Formula & Space group & System & measured & Method & Work function [eV] \\
\hline
(001) orthorhombic TiMoTc surface & Cmcm & - & - & r2SCAN+rVV10 & 4.57 \\
(01$\bar{1}$2) rhombohedral Pd$_6$Te surface & R$\bar{3}$m & - & - & r2SCAN+rVV10 & 4.69 \\
rhombohedral In$_2$S (indium(I) sulfide) & R$\bar{3}$m & (10$\bar{1}$1) facet & - & r2SCAN+rVV10 & 3.81 \\
(100) tetragonal AgPb$_2$ surface & I4/mcm & - & - & DFT-r2SCAN & 3.92 \\
(40$\bar{4}$1) rhombohedral In$_{15}$SnO$_{24}$ surface & R$\bar{3}$ & - & - & DFT-r2SCAN & 4.67 \\
(10$\bar{1}$0) hexagonal Zr$_5$GeSb$_3$ surface & P6$_3$/mcm & - & - & DFT-r2SCAN & 4.13 \\
HfFe3Co8Ga4 & R-3m & (11-20) surface & - & DFT-r2SCAN & 4.56 \\
(113) tetragonal ZrCuSn$_2$ surface & P4/nmm & - & - & DFT-r2SCAN & 4.33 \\
(001) orthorhombic TaGe surface & Pnma & - & - & DFT-r2SCAN & 4.27 \\
(0001) rhombohedral RbIn surface & R$\bar{3}$m & - & - & r2SCAN+rVV10 & 1.78 \\
(113) tetragonal HfMoAl$_6$ surface & P4/mmm & - & - & DFT-r2SCAN & 4.20 \\
(100) orthorhombic Al$_5$Ge surface & Cmmm & - & - & DFT-r2SCAN & 4.30 \\
Zr4AlN2 & P63/mmc & (10-10) surface & - & DFT-r2SCAN & 3.63 \\
Tb2Zn2Ga3 & Cmcm & (112) surface & - & DFT-r2SCAN & 3.96 \\
9R-BaRuO3 & R-3m & (10-11) surface & - & DFT-r2SCAN & 2.75 \\
(221) A15 V$_3$Sb surface & - & - & - & DFT-r2SCAN & 4.06 \\
(411) tetragonal Zr$_3$P surface & P4$_2$/n & - & - & DFT-PBEsol & 3.79 \\
(110) gamma′-Pt$_3$Al surface & - & - & - & DFT-r2SCAN & 4.82 \\
(100) orthorhombic NbAl surface & Cmmm & - & - & DFT-r2SCAN & 4.05 \\
La3Pt4Al7 & C2/m & (112) surface & - & r2SCAN+rVV10 & 3.71 \\
(111) gamma''-NbNi$_3$ surface & - & nonmagnetic calculation & - & DFT-r2SCAN & 4.40 \\
Pt2Te3 & R-3m & (0001) surface & - & rev-vdW-DF2 & 4.75 \\
PdSe2 & C2/c & (100) surface & PdSe2 (puckered pentagonal layered, Pbca): work function = 4.88 eV (film, 20 layers, Kelvin probe force microscopy) & DFT-r2SCAN & 5.67 \\
(0001) rhombohedral Sb$_3$Te$_4$ surface & R$\bar{3}$m & - & - & r2SCAN+rVV10 & 4.37 \\
(010) orthorhombic Zr$_2$Cu$_2$Al surface & Cmmm & - & - & DFT-r2SCAN & 4.49 \\
(110) tetragonal Ca$_8$La surface & I4/mmm & - & - & DFT-r2SCAN & 2.76 \\
(100) half-Heusler MgCuBi surface & F$\bar{4}$3m & - & - & DFT-PBEsol & 4.09 \\
LaNi2In2 & C2/m & (310) surface, no spin & - & r2SCAN+rVV10 & 3.88 \\
(103) orthorhombic LuNiRu surface & Imma & nonmagnetic calculation & - & DFT-r2SCAN & 3.71 \\
(20$\bar{1}$) monoclinic Y$_2$Sc$_3$Rh$_2$ surface & C2/c & - & - & DFT-r2SCAN & 3.46 \\
(110) cubic Li$_2$CuSn surface & Fm$\bar{3}$m & - & - & DFT-r2SCAN & 3.53 \\
(110) orthorhombic Ti$_4$N surface & Cmmm & - & - & r2SCAN+rVV10 & 3.97 \\